DFT results

| Crystal | Symmetry | System | Method | Remark | Result | observed |
|---|---|---|---|---|---|---|
| TiBiAl2O6 | R3 | neutral Li interstitial, 40-atom cell | r²SCAN+D3(BJ) | doubtful: the run may have ended in a false, metastable or unconverged electronic or spin state | average DOS within approximately ±0.4 eV of the Fermi level 0.191 states/eV per atom | - |
| Zr₄CoRu₃Si₄ | P-1, triclinic | - | DFT-PBEsol | doubtful: it relaxed to a cell whose proportions differ from the given one's by over 8% | volume per atom 16 A^3/atom | - |
| AlGaPAs | I-4m2, tetragonal | - | vdW-DF3-opt2 | - | volume per atom 18 A^3/atom | - |
| Na₂Li₂PbSb₂ | - | (10-11)-cut slab, thickness ≈ 8 Å, indices referred to the ordered cell, In substituted for the outermost Li | TM | - | ionization potential (IP) 4.2 eV | - |
| Mg2IrSi2 | P4/mbm | neutral Ir vacancy, 40-atom cell, from the pure elements | DFT (LDA) | - | energy of formation 3.9 eV | - |
| (010)-oriented NbWAl₆ surface | C2/m, monoclinic | film 3.9 angstroms in thickness | PET-OMat-S (machine-learned potential) | - | γ_surf 1.8 J/m^2 | - |
| Cu₃Zn | I4/mmm, tetragonal | substitutional cadmium impurity at the zinc site, 1/9 substitution | DFT (r2SCAN) | - | average DOS within approximately ±0.4 eV of the Fermi level 0.273 states/eV per atom | - |
| MgScGa | P31m, trigonal | neutral magnesium vacancy, 27-atom supercell | DFT (LDA) | - | average DOS within approximately ±0.4 eV of the Fermi level 0.524 states/eV per atom | - |
| V11Ru | C2/m | Ta substituting for V (site 3 of 5), 1 in 22 | DFT-PBEsol | - | cell length a 7.290 angstrom; lattice constant b 12.57 angstrom; c-axis length 4.212 angstrom; ⟨dNN⟩ (dopant site, 8-fold coordination) 2.631 angstrom; relative variation of the volume per atom 1.648 % | - |
| PrMo₂Si₂C | P4/mmm, tetragonal | - | PET-OMat-S (machine-learned potential) | - | volume per atom 16 A^3/atom | volume = 16.01 Å³/atom (295 K, diffraction) |
| Nb10CuRh | C2/m | - | DFT (r2SCAN) | - | mass per unit volume 8.855 g/cm3; average nearest-neighbour interatomic distance 2.764 angstrom; cell length a 9.142 angstrom; lattice constant b 6.629 angstrom; c-axis length 7.157 angstrom; conventional unit-cell parameter β 108.7 ° | - |
| Pt₉CuSn₂ | P4/mmm, tetragonal | substitutional iridium impurity at the platinum site (site 4 of 4), 1/18 substitution | hybrid DFT (HSE06) | - | average DOS within approximately ±0.4 eV of the Fermi level 0.524 states/eV per atom | - |